Computed values

[HSE06 hybrid DFT] Cs2LiSb in F-43m, cubic: theoretical E_g^dir = 1.536 eV
[TASK] CdZn2STe2 in I-4m2, tetragonal: theoretical E_g^dir = 2.081 eV
[HSE06 hybrid DFT] Cu2GaBS4 in I-4, +4.5% uniaxial strain along [100], other dimensions held: theoretical E_g^dir = 2.862 eV, strain energy per atom = 13.39 meV atom⁻¹, uniaxial stress (tension positive) = 5.612 GPa
[HSE06 hybrid DFT] K2AgSbO4 in I-4, +2% biaxial strain in the (001) plane, other dimensions held: theoretical E_g^dir = 2.593 eV, strain energy per atom = 4.450 meV atom⁻¹, half-trace of the in-plane stress tensor (compression negative) = 1.780 GPa
[r2SCAN meta-GGA] Li2SnN2 in P-3m1, trigonal: theoretical E_g^dir = 2.814 eV
[HSE06 hybrid DFT] LaLu3N2Se2F2 in Cm, monoclinic, (010)-plane biaxial strain: +1%, cell clamped out of plane: theoretical E_g^dir = 2.692 eV
[HSE06 hybrid DFT] Be2Cd3Se2Te3 in Imm2, orthorhombic, at p = 2 GPa: theoretical E_g^dir = 1.814 eV
[HSE06 hybrid DFT] Be4Zn4S5Se3 in P3m1, trigonal: theoretical E_g^dir = 3.239 eV
[r2SCAN meta-GGA] KBa2TlI6 in R3: theoretical E_g^dir = 4.355 eV
[HSE06 hybrid DFT] Cs2MgH4 in I4/mmm, tetragonal: theoretical E_g^dir = 4.207 eV
[DD-r²SCANH] Cs2NaRhI4Br2 in C2/m, monoclinic: theoretical E_g^dir = 3.481 eV
[DSH+SOC] Pb3MgSe2Te2 in R3m, rhombohedral, +1% biaxial strain parallel to (10-10): theoretical E_g^dir = 0.539 eV
[HSE06 hybrid DFT] Mg2CuGaSe4 in I-42m, tetragonal, +1.6% axial strain in the [110] direction: theoretical E_g^dir = 2.181 eV
[MN12-SX] SrAgAsO4 in Cmcm, orthorhombic: theoretical E_g^dir = 3.961 eV
[HSE06 hybrid DFT] ZnN6 in C2, monoclinic, -0.8% biaxial strain parallel to (001): theoretical E_g^dir = 4.958 eV
[HSE06 hybrid DFT] Sn5S2Se2Te in R3m, rhombohedral, at the lattice parameters of Pb5S2Se2Te: theoretical E_g^dir = 0.330 eV
[HSE12] CaBi2SnO6 in R3, rhombohedral, uniaxial strain ∥ [11-20]: +1%, transverse dimensions constant: theoretical E_g^dir = 4.824 eV, strain energy per atom = 0.648 meV atom⁻¹, uniaxial stress (tension positive) = 1.334 GPa
[rMGGAC] GaNbO4 (gallium orthoniobate) in Cmcm, orthorhombic: theoretical E_g^dir = 4.695 eV
[PBE0] Cd2Hg4STe5 in P3m1, trigonal, +0.5% axial strain in the [1-100] direction: theoretical E_g^dir = 0.500 eV
[rev-vdW-DF2] SrCu2Te2 in I4/mmm, tetragonal, -1.2% axial strain in the [100] direction (remark: doubtful: the gap is so narrow that the bands may be crossed or inverted): theoretical E_g^dir = 0.059 eV
[TPSSh] LuCuSe2 in Pnma, orthorhombic, at the lattice parameters of ScCuSe2: theoretical E_g^dir = 1.894 eV
[LDA (VWN)] Y2ScGaN4 in R3m, rhombohedral: theoretical E_g^dir = 1.285 eV
[HSE06+D3] ordered GaTe0.75Se0.25 in P3m1, trigonal, under +0.75% shear between [0001] and [11-20]: theoretical E_g^dir = 1.102 eV, strain energy per atom = 0.050 meV atom⁻¹, shear stress component = 0.044 GPa
[HSE06 hybrid DFT] LaLu3Te4F4 in Imm2, orthorhombic: theoretical E_g^dir = 1.606 eV
[DD-PBE0+SOC] SnBr2 (tin dibromide) in C2/m, monoclinic: theoretical E_g^dir = 2.895 eV [measured: SnBr2 (Pnma): band gap 3.4 eV (powder, 300 K, diffuse reflectance)]
[TPSSh] CdI2-type hafnium(IV) selenide, uniaxial strain ∥ [0001]: +1%, transverse dimensions constant: theoretical E_g^dir = 2.077 eV [measured: unstrained HfSe2 (1T, P-3m1): smallest direct gap 2.02 eV (reflectivity)]
[HSE06 hybrid DFT] Li2Tl2STe3 in C2, monoclinic, +0.5% biaxial strain parallel to (001): theoretical E_g^dir = 1.340 eV, strain energy per atom = 0.209 meV atom⁻¹, half-trace of the in-plane stress tensor (compression negative) = 0.216 GPa
[HSE06 hybrid DFT] ordered In0.2Al0.8P in Imm2, orthorhombic, under +6.75% shear between [100] and [001]: theoretical E_g^dir = 2.094 eV
[HSE06 hybrid DFT] KLaO2 in P63/mmc, hexagonal: theoretical E_g^dir = 5.285 eV, Hill shear modulus = 33.19 GPa, Hill Young's modulus E_H = 85.95 GPa, elastic stiffness c11 = 165.8 GPa, elastic stiffness c12 = 59.39 GPa, elastic stiffness c13 = 25.62 GPa
[HISS] Ti3S5Se in P3m1: theoretical E_g^dir = 1.785 eV
[BEEF-vdW] wolframite-type indium orthovanadate in P2/c, monoclinic, -1.5% biaxial strain parallel to (001): theoretical E_g^dir = 1.553 eV
[r²SCAN+rVV10] rhombohedral KNbO3 in R3m, +4.5% uniaxial strain along [11-20], other dimensions held: theoretical E_g^dir = 3.794 eV